Formula	Space group	experiment	Theory	Result
brownmillerite-type Co2Sr2O5	#46	-	r2SCANh	theoretical minimum direct band gap 2.04 eV
barium manganese antimonide BaMn2Sb2	#139	ordered moment = 3.83 μB (tetragonal ThCr2Si2-type, single crystal, for Mn, 6 K, single-crystal neutron diffraction)	LDA	spin contribution to the Mn magnetic moment 3.12 μ_B
MnP-type PdGe	Pnma	a = 5.782, b = 3.481, c = 6.259 Å (diffraction, on the paper's own axes)	MS2	cell parameter a 5.743 Å; unit cell dimension b 3.535 Å; unit-cell parameter c 6.205 Å
SrTa2O6	Pnma	a = 11.013, b = 7.632, c = 5.621 Å (diffraction, on the paper's own axes)	revTPSS	cell parameter a 11.073 Å; unit cell dimension b 7.665 Å; unit-cell parameter c 5.628 Å